DFT results

crystal  symmetry  case  method  remark  highest-frequency Γ mode without LO–TO splitting [cm-1]  measured
Cd3Nb2O8  C2/m  -  DFT (r2SCAN)  without LO-TO splitting  837  -
PdAg2I6  P-31m  -  PET-MAD-S 1.6 (machine-learned potential)  without LO-TO splitting  159  -
orthorhombic Ga<sub>2</sub>O<sub>3</sub>  Pbcn  -1% axial strain in the [001] direction  hybrid DFT (HSE06)  without LO-TO splitting  753  unstrained Ga2O3 (beta (monoclinic), C2/m): highest zone-centre phonon = 766.2 cm⁻¹ (single crystal, Raman spectroscopy)
orthorhombic ZrWB<sub>4</sub>  Immm  -  hybrid DFT (HSE06)  without LO-TO splitting  878  -
Br$_{4}$LiNaSr  No. 8  at 4 GPa  DFT (r2SCAN)  without LO-TO splitting  275  -
Be2SnGeBi2As2  C2  -  PET-OMAD-S (machine-learned potential)  without LO-TO splitting  487  -
C49 HfGe<sub>2</sub>  -  -4.5% biaxial strain parallel to (010), zero out-of-plane strain  DFT (r2SCAN)  without LO-TO splitting  294  -
orthorhombic Lu<sub>3</sub>ScTe<sub>3</sub>O<sub>4</sub>  Amm2  -  DFT (PBEsol)  without LO-TO splitting  478  -